Computed values

We ran LAK on B2 rhodium aluminide [Pm-3m, no. 221] and found that its lattice constant a is 3.003 Å. Measurements on it find a = 2.981 Å (B2).

When rutile-type nickelous fluoride is calculated with PBEsol, the lattice constant a is 4.637 Å and the lattice constant c is 3.043 Å. In experiments on NiF2 (P42/mnm), a = 4.65, c = 3.083 Å (rutile).

We ran SCAN on mercury(II) telluride (HgTe) [F-43m, no. 216] and found that its lattice constant a is 6.489 Å. As measured, it has a = 6.429 Å (sphalerite, 298 K).

We ran SCAN on CaCl2-type calcium dibromide and found that its lattice constant a is 6.552 Å, its lattice constant b is 6.919 Å and its lattice constant c is 4.318 Å. Experimentally, it has a = 6.584, b = 6.871, c = 4.342 Å (diffraction, on the paper's own axes).

When zinc-blende InAs [F-43m] is calculated with PBEsol, the lattice constant a is 6.087 Å. Experimentally, it has a = 6.058 Å (zincblende, 300 K).

When B1 sodium hydride is calculated with r2SCAN0, the lattice constant a is 4.783 Å. Experimentally, it has a = 4.88 Å (rock salt, X-ray diffraction).

We ran revPBE on hausmannite (manganomanganic oxide) and found that its lattice constant a is 5.787 Å and its lattice constant c is 9.773 Å. Experiment gives it a = 5.762, c = 9.439 Å (tetragonal).

When SrBi2Nb2O9 [Cmc21] is calculated with PBE+D3, the lattice constant a is 24.898 Å, the lattice constant b is 5.569 Å and the lattice constant c is 5.581 Å. Experiment gives SrBi2Nb2O9 (Cmc21) a = 25, b = 5.506, c = 5.506 Å (diffraction, on the paper's own axes).

When wurtzite-stannite Li₂CdGeS₄ is calculated with r2SCANh, the lattice constant a is 7.758 Å, the lattice constant b is 6.853 Å and the lattice constant c is 6.394 Å. In the lab, Li2CdGeS4 (Pmn21) shows a = 7.737, b = 6.85, c = 6.369 Å (296 K, diffraction, on the paper's own axes).

When In₂BP₃O₁₂ [P6₃/m, no. 176] is calculated with optB88-vdW, the lattice constant a is 8.208 Å and the lattice constant c is 7.828 Å. Experiment gives it a = 8.17, c = 7.737 Å (293 K, diffraction).

When gallium monophosphide (GaP) is calculated with PBEsol, the lattice constant a is 5.443 Å. When it is measured, a = 5.45 Å (zinc blende).

We ran vdW-DF-cx on bismuthyl iodate (BiO(IO₃)) [Pca2₁, no. 29] and found that its lattice constant a is 5.615 Å, its lattice constant b is 11.001 Å and its lattice constant c is 5.694 Å. In the lab, BiO(IO3) (Pca21) shows a = 5.658, b = 11.039, c = 5.748 Å (296 K, diffraction, on the paper's own axes).

When naquite (iron monosilicide) is calculated with PBE0, the lattice constant a is 4.495 Å. As measured, it has a = 4.486 Å (B20 cubic chiral, single crystal, 300 K, single-crystal X-ray diffraction).

When hexavanadium tridecaoxide (V₆O₁₃) [C2/m, no. 12] is calculated with rev-vdW-DF2, the lattice constant a is 11.874 Å, the lattice constant b is 3.673 Å, the lattice constant c is 10.132 Å and the cell angle β is 100.73 degrees. Experiment gives it a = 11.922, b = 3.68, c = 10.138 Å (on the paper's own axes).

We ran PBEsol on caesium tin iodide (CsSnI₃) [Pnma, no. 62] (remark: it relaxed far from the starting structure) and found that its lattice constant a is 8.787 Å, its lattice constant b is 12.241 Å and its lattice constant c is 8.365 Å. When CsSnI3 (Pnma) is measured, a = 10.35, b = 4.763, c = 17.684 Å (300 K, diffraction, on the paper's own axes).

When potassium cadmium cyanide (K₂Cd(CN)₄) [Fd-3m, no. 227] is calculated with PBEsol, the lattice constant a is 12.814 Å. In the lab, it shows a = 12.87 Å (H1_1 (spinel type), diffraction).

When tetragonal KO2 [I4/mmm] is calculated with PBEsol, the lattice constant a is 3.856 Å and the lattice constant c is 6.594 Å. Measurements on it find a = 5.704 Å (low-temperature, CaC2 type, larger face-centred tetragonal cell).

We ran LDA on trithorium tetranitride (Th₃N₄) [R-3m, no. 166] and found that its lattice constant a is 3.838 Å and its lattice constant c is 26.653 Å. Measurements on it find a = 3.87, c = 27.39 Å (hexagonal).

We ran rev-vdW-DF2 on rutile magnesium difluoride and found that its lattice constant a is 4.662 Å and its lattice constant c is 3.076 Å. In the lab, it shows a = 4.64, c = 3.06 Å (rutile).

When AlTi₄N₃ MAX phase is calculated with B3LYP, the lattice constant a is 2.996 Å and the lattice constant c is 23.398 Å. Experiment gives it a = 2.991, c = 23.4 Å (hexagonal).

We ran LAK on ZrPt [Cmcm] and found that its lattice constant a is 3.470 Å, its lattice constant b is 10.509 Å and its lattice constant c is 4.343 Å.

We ran r2SCAN0 on Re₃B [Cmcm, no. 63] and found that its lattice constant a is 2.881 Å, its lattice constant b is 9.298 Å and its lattice constant c is 7.212 Å. As measured, Re3B (Cmcm) has a = 2.89, b = 9.313, c = 7.258 Å (diffraction, on the paper's own axes).

When RbPb₂Cl₅ [P2₁/c, no. 14] is calculated with r2SCAN+rVV10, the lattice constant a is 8.969 Å, the lattice constant b is 7.933 Å, the lattice constant c is 12.452 Å and the cell angle β is 90.12 degrees.

When L21 Mn₂VAl is calculated with BEEF-vdW, the lattice constant a is 5.828 Å. When Mn2VAl (Fm-3m) is measured, a = 5.909 Å (L2_1 Heusler, polycrystal, 298 K, as-cast, partial atomic disorder, X-ray diffraction).

When PbCl2-type tin dichloride is calculated with SCAN, the lattice constant a is 7.968 Å, the lattice constant b is 4.311 Å and the lattice constant c is 9.462 Å. In experiments on it, a = 7.793, b = 4.43, c = 9.207 Å (diffraction, on the paper's own axes).

When A15 V₃Ir [Pm-3n, no. 223] is calculated with PBE+D3, the lattice constant a is 4.727 Å. When V3Ir (Pm-3n) is measured, a = 4.788 Å (A15).

When calcium diiodide (CaI₂) [P-3m1, no. 164] is calculated with PBE+D3, the lattice constant a is 4.434 Å and the lattice constant c is 6.924 Å. In the lab, CaI2 (P-3m1) shows a = 4.48, c = 6.96 Å (diffraction).

We ran r2SCAN0 on TmPt3 [Pm-3m] and found that its lattice constant a is 4.033 Å. Experimentally, it has a = 4.042 Å (ordered Cu3Au type).

When fluorite-type LuH2 [Fm-3m] is calculated with MS2, the lattice constant a is 4.985 Å. Measurements on it find a = 5.033 Å (cubic fluorite-type, powder).

When fcc strontium is calculated with r2SCAN, the lattice constant a is 6.116 Å. Experimentally, it has a = 6.08 Å (fcc).

When dipotassium peroxide (K₂O₂) [Cmce, no. 64] is calculated with SCAN, the lattice constant a is 6.664 Å, the lattice constant b is 6.923 Å and the lattice constant c is 6.435 Å. Measurements on K2O2 (Cmce) find a = 6.736, b = 7.001, c = 6.479 Å (diffraction, on the paper's own axes).

We ran AM05 on monoclinic molybdenum(IV) oxide and found that its lattice constant a is 5.532 Å, its lattice constant b is 4.856 Å, its lattice constant c is 5.616 Å and its cell angle β is 120.39 degrees. Measurements on it find a = 4.86, c = 2.79 Å (distorted rutile, rutile-type tetragonal cell of distorted structure, on the paper's own axes).